GaInPd₂Ti₂ (space group No. 187) by rVV10 → density of states N(E) averaged over approximately EF ± 0.2 eV 0.750 states/eV per atom
Ti₂SiGe (space group No. 38) by PET-OMAD-S (machine-learned potential) → softest optical mode frequency at q = 0 (negative if unstable) 151.7 1/cm
CdCu₂SiS₂Te₂ (space group No. 5), -1% uniaxial deformation along [001] by AM05+U → calculated smallest valence-to-conduction band gap at the same k-point 0.922 eV
AlZnBO₄ (space group No. 82), P = 8 GPa by PET-MAD-S 1.6 (machine-learned potential) → average volume per atom 9.6 A^3/atom
AlNaSe₂ (space group No. 15), ε_biax = -0.8% in the (001) plane by DFT (PBEsol) → softest optical mode frequency at q = 0 (negative if unstable) 65.93 1/cm
Zn₄Pt₃Rh (space group No. 123) by PET-OMat-S (machine-learned potential) (remark: without LO-TO splitting) → maximum zone-center phonon frequency (no LO-TO splitting) 220 1/cm
CuScSe₂ (space group No. 113) by GW (G0W0 from r2SCAN) → calculated smallest valence-to-conduction band gap at the same k-point 1.589 eV
Mo₃FeLa₂C₄ (space group No. 21) by MACE-MPA-0 (machine-learned potential) (remark: doubtful: the cell and its end members may not have kept one structure) → E_mix (ref. LaFe₂C₂ and LaMo₂C₂, both I4/mmm) 24.38 meV atom⁻¹
InIr₂Ta (space group No. 225) by RPA@r2SCAN (remark: doubtful: it includes the strain energy of another functional's geometry) → heat of formation -0.28 eV per atom
D019 WCo3 (space group P63/mmc), -3% uniaxial strain along [0001], other dimensions held by DFT (r2SCAN) → calculated band gap Eg 0.00 eV
silicon monophosphide (space group No. 166) by optPBE-vdW → average volume per atom 21.3 A^3/atom [measured: SiP (Cmc21): volume = 20.64 Å³/atom (293 K, diffraction)]
Cr₂SiMoC₄ (space group No. 156) by r2SCAN+SOC → density of states N(E) averaged over approximately EF ± 0.2 eV 0.357 states/eV per atom, largest atomic spin magnetic moment 2.214 μB, highest atom-resolved orbital moment mL in absolute value 0.021 μB
RuCaBa₂O₆ (space group No. 87) by DFT (PBEsol) (remark: not the ground state; without LO-TO splitting) → maximum zone-center phonon frequency (no LO-TO splitting) 750 1/cm
Al₄Ga₃ZnSr₂ (space group No. 115), using the La₂ZnGa₃Al₄ cell parameters by DFT (PBEsol) → density of states N(E) averaged over approximately EF ± 0.2 eV 0.217 states/eV per atom
AlInMg₅ (space group No. 123) by DFT (r2SCAN) → phonon-limited in-plane resistivity ρab at room temperature 9.694 μΩ-cm, ρc (phonon-limited, 300 K) 8.864 μΩ-cm, electron-phonon coupling constant λ 0.351, mean free path of electrons at room temperature 15.03 nm
Bi₂Ca₂SrBaO (space group No. 107) by BLYP → θD from elastic constants 207.9 K
PbSi₄C₅ (space group No. 160) by DFT (r2SCAN) (remark: doubtful: the gap is so narrow that the bands may be inverted) → direction-averaged hole mass mh (harmonic mean) 0.599 m_e
B2 RuV (space group No. 221), ε_biax = +1.5% in the (110) plane by DFT (r2SCAN) → average volume per atom 13.5 A^3/atom [measured: unstrained RuV (Pm-3m): volume = 13.50 Å³/atom (diffraction)]
ZrNbMn2 (space group P4/mmm) by DFT (PBEsol) → magnetic moment 0.09 Bohr magnetons per atom
Al₂V₃HfC₂ (space group No. 156) by PET-OMat-S (machine-learned potential) → G_Hill 104.3 GPa, VRH Young's modulus 252.4 GPa, stiffness matrix element C11 268.3 GPa, stiffness matrix element C12 59.05 GPa, stiffness matrix element C13 96.89 GPa, stiffness matrix element C33 267.4 GPa
ZnCd₂PbSe₄ (space group No. 6), ε_biax = +1.2% in the (001) plane by DFT (PBEsol) → average volume per atom 28.0 A^3/atom
Ag₂RuSc₃ (space group No. 123) by hybrid DFT (HSE06) → stiffness matrix element C33 121.7 GPa, stiffness matrix element C44 43.09 GPa, Poisson's ratio from the Hill-averaged bulk and shear moduli 0.306, vL (polycrystal) 4.851 km s⁻¹, vt (polycrystal) 2.563 km s⁻¹, θD from elastic constants 320.3 K
BeBa₂N₂ (space group No. 139) by DFT (r2SCAN) → softest optical mode frequency at q = 0 (negative if unstable) 72.71 1/cm
In₄N₃As (space group No. 25) by hybrid DFT (HSE06) → calculated band gap Eg 0.00 eV
Ca3Cd2 (space group P-3m1) by DFT (PBEsol) → stiffness matrix element C44 15.65 GPa, Poisson's ratio from the Hill-averaged bulk and shear moduli 0.280, vL (polycrystal) 3.603 km s⁻¹, vt (polycrystal) 1.991 km s⁻¹, θD from elastic constants 209.3 K
AlGa₂P₂Sb (space group No. 8) by DFT (r2SCAN) → G_Hill 46.61 GPa, VRH Young's modulus 115.8 GPa, Poisson's ratio from the Hill-averaged bulk and shear moduli 0.242, Vickers hardness (empirical model) 7.038 GPa, vL (polycrystal) 5.691 km s⁻¹
BeHg2Te3 (space group Cmc21) by DFT (PBEsol) → conduction-band effective mass 0.05 m_e
HfTaB4 (space group P6/mmm) by revTPSS → average volume per atom 9.4 A^3/atom
ZnMg₂Pd₉ (space group No. 164) by hybrid DFT (HSE06) → average volume per atom 15.1 A^3/atom
V₂TiTa₃C₆ (space group No. 99) by OFR2 → heat of formation -0.70 eV per atom
MgCd₂S₃ (space group No. 186) by r2SCAN+D4 → average volume per atom 24.2 A^3/atom
Al₂InScN₄ (space group No. 10) by DFT (PBEsol) → calculated band gap Eg 1.83 eV